Simulation summary

Compound & Space group & Case & Functional & Remark & Result & experiment \\
\hline
InGaO3 & Cm & point defect Hg_In (6-fold site), sublattice concentration 1/6 & PBEsol & - & substitution energy 4.64 eV & - \\
CuPt-ordered Ga2PAs & R3m & (11-20) surface, 4.0 Å film & HSE06@PBE & - & VBM depth below vacuum 5.83 eV & - \\
phenacite-type Ge3N4 & - & (0001)-oriented surface, film thickness 4.6 Å & PET-MAD-S 1.6 (machine-learned potential) & - & surface formation energy 2.32 J/m^2 & - \\
Al5InP3As3 & Cm & - & PBEsol & - & unit cell dimension a 6.899 Å; b lattice parameter 11.95 Å; c-axis length 6.911 Å; angle between the a and c axes of the conventional cell 109.4 ° & - \\
Sn3SiO8 & Cmmm & point defect V_O[0] (next to 3 Sn), pure-element reservoirs, 24-atom supercell & MACE-MPA-0 (machine-learned potential) & - & defect formation energy 4.51 eV & - \\
rhombohedral Bi2Se3 & - & isolated sheet, 2-layer & PBE+D3 & - & conduction band minimum below the vacuum level 5.18 eV & - \\
YScN2 & C2/m & (010)-oriented surface, film thickness 6.6 Å & PBEsol & - & mean nearest-neighbour distance 2.116 Å; slab thickness between the outermost nuclei 4.994 Å; shortest interatomic contact 2.042 Å & - \\
AlGa2P3O12 & C2 & - & PBE & doubtful & directionally averaged hole effective mass (harmonic mean) 5.162 m_e & - \\
Ga2NAs & R3m & (11-20)-oriented surface, film thickness 5.5 Å & PBE & - & theoretical electronic band gap 0.33 eV & - \\
TlSrI3 & Cmcm & - & PBEsol & - & average electron effective mass 0.48 m_e & - \\
PbGe5 & C2/m & - & PBE & - & average DOS within approximately ±0.4 eV of the Fermi level 0.206 states/eV per atom & - \\
CoNiB2 & Amm2 & (010) surface, 8.6 Å film & r²SCAN & - & average DOS within approximately ±0.2 eV of the Fermi level 0.468 states/eV per atom & - \\
CuO & P4_2/mmc & point defect N_O, sublattice concentration 1/16 & PBEsol & - & average DOS within approximately ±0.4 eV of the Fermi level 0.538 states/eV per atom & - \\
Hf2Sn2Se3S5 & Cm & isolated sheet, 2-layer & HSEsol & - & theoretical min. direct gap 0.551 eV & - \\
ZnInAl3 & P-1 & - & PBEsol & - & average DOS within approximately ±0.4 eV of the Fermi level 0.394 states/eV per atom & - \\
ZnHgTe2 & R3m & (11-20)-oriented surface, film thickness 6.8 Å & PBEsol+D3(BJ) & - & conduction band minimum below the vacuum level 4.07 eV & - \\
Ta3Ge2Si4 & C2 & (001)-oriented surface, film thickness 13.3 Å & PBE & - & surface formation energy 1.98 J/m^2 & - \\
Cu3Ni & Pm-3m & - & MACE-MPA-0 (machine-learned potential) & - & cell volume per atom 11.7 Å³ per atom & - \\
TiReSi & P-62m & point defect Re_Si[0] (6-fold site), 27-site supercell & r²SCAN & - & average displacement of first-nearest-neighbor atoms away from the defect site 0.079 Å; maximum atomic displacement in the host lattice 0.099 Å & - \\
Ba2TiSnO6 & P4mm & - & PBE0 & doubtful: it includes the strain energy of another functional's geometry & excess enthalpy over a mechanical mixture of R3m BaTiO3 and R3m BaSnO3 -4.827 meV per atom & - \\
4H-Ag & P6_3/mmc & (0001)-oriented surface, film thickness 7.0 Å & PBEsol & doubtful & work function 4.57 eV & Ag (Fm-3m): work function = 4.52 eV \\
SnGe5Si2 & P3m1 & point defect P_Si (site 2 of 2), sublattice concentration 1/8 & optB86b-vdW & doubtful: it includes the strain energy of another functional's geometry & substitution energy 0.34 eV & - \\
cotunnite (PbCl2) & Pnma & - & WC & - & theoretical electronic band gap 3.67 eV & band gap = 4.86 eV (probably a direct gap, at an unstated temperature, from optical spectra, on microcrystals embedded in NaCl) \\
MgZr2O5 & Cmcm & - & PBEsol & - & formation energy from the elements -3.31 eV atom⁻¹ & - \\